Computed values

Calculations on Rh2ZnAl (space group Fm-3m) (+2% uniaxial strain along [001]) with r²SCAN yield a lowest optical-branch frequency at the BZ center (negative for an imaginary mode) of 189.9 1/cm.

With PBEsol, we obtain for InGa2AlAs4 (space group Amm2) (-3% uniaxial strain along [100]) (remark: without LO-TO splitting) a top zone-centre optical mode of 356 1/cm.

With r²SCAN, we obtain for CaIrCoSi2 (space group I-4m2) (remark: without LO-TO splitting) a top zone-centre optical mode of 422 1/cm.

With r²SCAN, we obtain for CuGe2As3 (space group Cm) a cell volume per atom of 22.0 Å^3/atom.

With PBEsol, we obtain for BaMn2Sb2 (space group I4/mmm) (remark: not the ground state) a density of states N(E) averaged over approximately EF ± 0.2 eV of 0.878 states/eV per atom, a DOS spin polarization near EF of -39.74 % and a highest spin magnetic moment among all atomic sites of 3.452 μ_B. As measured, it has an ordered moment of 3.83 μB (tetragonal ThCr2Si2-type, single crystal, for Mn, 6 K, single-crystal neutron diffraction).

Calculations on Pb2CdSnTe4 (space group R3m) (-1% uniaxial strain along [0001]) with HSE06 yield a computed E_gap of 0.56 eV.

Calculations on ZnNi2Sb (space group Fm-3m) with HSE06 yield a bulk modulus B0 of 135 GPa.

Calculations on CaYAgSe3 (space group Cmcm) with PET-MAD-S 1.6+D3(BJ) (machine-learned potential) yield a lowest optical-branch frequency at the BZ center (negative for an imaginary mode) of 44.07 1/cm.

Calculations on Ca2HfZrGe2O10 (space group P-1) with LAK (remark: doubtful: it includes the strain energy of another functional's geometry) yield a formation enthalpy of -3.07 eV atom⁻¹.

Calculations on Ir6SiGe (space group I-42m) with HSE06 yield a computed E_gap of 0.00 eV.

Calculations on MgCd2Ge3As6 (space group C2) with PET-OMat-S (machine-learned potential) yield an elastic Debye temperature θD of 234.2 K.

Calculations on CdIn2Se4 (space group I4/m) with PBEsol yield a computed minimum direct band gap of 0.828 eV. When CdIn2Se4 (α, P-42m) is measured, the smallest direct gap is 1.73 eV (absorption edge).

Calculations on YScF6 (space group Fm-3m) (on the lattice of YGaF6) with HSE06 yield an average nearest-neighbor distance of 1.976 Å and an average Sc-site bond length (6 nearest neighbors) of 1.958 Å.

Calculations on LiGaSTe (space group I212121) with r²SCAN+D3(BJ)-ATM yield a cell volume per atom of 24.0 Å^3/atom.

With HSE06+D3, we obtain for GeF4 (space group I-43m) a cell volume per atom of 16.4 Å^3/atom. Experiment gives it a volume of 16.50 Å³/atom (diffraction).

With PBEsol, we obtain for Cu2ZnSnS4 (space group P-42m) (-3.6% biaxial strain in the (001) plane, other dimensions held) a lowest optical-branch frequency at the BZ center (negative for an imaginary mode) of 52.55 1/cm.